First-principles data

[PBE] MgBe3O4 [P3m1], (11-20) surface, 4.3 Å film: ionization potential (IP) = 5.90 eV
[PBE0@PBE] CsCl-type KCl (110), d_slab = 15.9 Å: ionization potential (IP) = 6.96 eV [measured: KCl (Fm-3m): ionisation energy = 8.72 eV (photoelectric threshold)]
[PBE] ZnTe (110), d_slab = 4.4 Å: ionization potential (IP) = 5.40 eV [measured: ionisation energy = 5.76 eV ((110) face)]
[PBE] LiSbSe2 (010) [#11], d_slab = 8.6 Å: ionization potential (IP) = 5.07 eV